Al4GaAg3La2 (P-4m2, tetragonal), neutral Al_{La}, pure-element reservoirs, 30-atom supercell by PET-OMat-S (machine-learned potential) => defect formation energy 3.20 eV
Cs2GeCl5I (I4mm) by DFT-HSE06 => hole mass (harmonic mean over directions) 1.244 m_e
Zn2HgBeS4(11-20) surface (R3m, rhombohedral), slab thickness = 5.6 Å by DFT-HSE06 => computed smallest direct gap 3.103 eV
ZnB4O7 (Cmcm, orthorhombic) by DFT-r2SCAN => lattice constant a 10.83 Å, lattice constant b 6.487 Å, lattice constant c 5.173 Å; vs measured: a = 10.85, b = 6.489, c = 5.173 Å (on the paper's own axes)
Au2Sc2Mg(100) surface (P4/mbm, tetragonal), slab thickness = 11.5 Å by MS-B86bl (remark: doubtful: the cells may differ in a second way, such as a distortion that only some of them made, so their differences needn't come from the stated change) => density of states within about 0.2 eV of the Fermi level 0.710 states/eV per atom
MoTiSe4, sheet by DFT-PBEsol => density of states within about 0.4 eV of the Fermi level 0.626 states/eV per atom
NiZnMg2O4 (Pm, monoclinic) by rigid-ion Morse (force field) (remark: doubtful: the cell and its end members may not have kept one structure) => energy of mixing from MgZnO2 and MgNiO2 in the P3m1 structure 20.55 meV/atom
Al4Pt2Ru(11-20) surface (R-3m, rhombohedral), slab thickness = 10.5 Å by MS-PBEl => work function 4.82 eV